tungsten nitride WN [P6₃/mmc] by rSCAN (remark: doubtful: it includes the strain energy of another functional's geometry) → formation energy -0.28 eV per atom; vs observed: WN (δ, WC-type, P-6m2): formation enthalpy = -24.5 kJ/mol (298 K)
indium gallium nitride In₂GaN₃ [Cc] by DFT-PBEsol → energy relative to the Imm2 order -5.517 meV/atom
Zn3SSe2 [Cmc21], -3% biaxial strain in the (100) plane by DFT-PBEsol → electron effective mass 0.12 electron masses
Laves phase RbBi₂, +2% (001) biaxial strain, out-of-plane dimension fixed by revTPSS → theoretical band gap 0.00 eV; vs observed: unstrained RbBi2 (Fd-3m): band gap = 0 eV (a metal, no gap)
LiHgP [F-43m] by DFT (LDA) → volume 18.1 Å³ per atom
manganese zinc selenide MnZnSe₂ [P3m1], -0.8% equibiaxial strain in (112̄0) by AM05 → magnetic moment 1.25 μB per atom
Mg₂CuGeO₄ [Cm], uniaxial strain ε = +0.75% along [001] by rev-vdW-DF2 → volume 10.5 Å³ per atom
RbCr3TaO9 [Pmn21] by PBE+U → formation energy -2.36 eV per atom
ordered GaP₀.₅Sb₀.₅ [P4̄m2] by DFT-PBE → shear modulus (Hill average) 36.49 GPa, Young's modulus (Hill average) 90.02 GPa, elastic constant C11 110.3 GPa, elastic constant C12 19.64 GPa, elastic constant C13 38.27 GPa, elastic constant C33 93.79 GPa
lanthanum aluminum germanide LaAl₂Ge₂ [P3̄m1] by DFT-PBE → volume 23.0 Å³ per atom; vs observed: volume = 22.43 Å³/atom (diffraction)
platinum palladium telluride PtPdTe₄ [C2/m], +1.6% (001) biaxial strain, out-of-plane dimension fixed by DFT-PBEsol → mean distance to the nearest neighbour 2.705 Å, shortest distance from Pd to its first shell of neighbours 2.706 Å, longest distance from Pd to its first shell of neighbours 2.724 Å
MoSSe, sheet by DFT-HSE06 (remark: doubtful) → work function 5.11 eV
SrBi₃ intermetallic [Pm3̄m] by DFT-PBEsol (remark: doubtful) → density of states within about 0.2 eV of the Fermi level 0.478 states/eV per atom, mean Fermi velocity 9.274 10⁵ m/s
C14 NbCr₂ by DFT-PBE → density of states within about 0.4 eV of the Fermi level 1.087 states/eV per atom
Rb2KVF7 [P4/mbm] by DFT-r2SCAN → magnetic moment 0.09 μB per atom
iron cobalt boride FeCoB₂ [P2₁/m], -3% (100) biaxial strain, out-of-plane dimension fixed by DFT-PBEsol → mean distance to the nearest neighbour 1.916 Å, shortest distance from Co to its first shell of neighbours 2.038 Å, longest distance from Co to its first shell of neighbours 2.100 Å
rock-salt InTe, -3.6% (001) biaxial strain, out-of-plane dimension fixed by DFT-PBEsol (remark: without LO-TO splitting) → highest zone-center phonon 126 cm⁻¹
BaSrPCl [P4/mmm] by PET-OMat-S (machine-learned potential) → bulk modulus 35 GPa
cadmium calcium oxide CdCaO₂ [P4̄m2] by DFT-PBEsol → volume 16.7 Å³ per atom
ordered SnS₁.₂₅Se₀.₇₅ [Cm], Cm site ordering, fraction of unlike pairs = 54% by PET-OMAD-S (machine-learned potential) (remark: doubtful: it includes the strain energy of another functional's geometry) → energy relative to the Cm order with 33% unlike pairs -3.016 meV/atom
magnesium cadmium mercury telluride MgCd₃Hg₃Te₇ [R3m], +2% equibiaxial strain in (0001) by RPBE → theoretical smallest direct gap 0.260 eV
cesium gallium fluoride CsGaF₄ [I4̄m2] by GW (G0W0 from PBE) → theoretical smallest direct gap 9.794 eV
Pd₃CuSn₄ intermetallic [P3̄m1] by DFT-r2SCAN → volume 19.7 Å³ per atom
ZnSiO3 [C2/m] by HSE06@PBE → theoretical band gap 4.37 eV